Computed values

| formula | system | method | volume [Å³/atom] | expt. |
|---|---|---|---|---|
| cubic BN | +1.5% biaxial strain in the (001) plane | PBE+D3 | 6.0 | unstrained BN (F-43m): volume = 5.91 Å³/atom (diffraction) |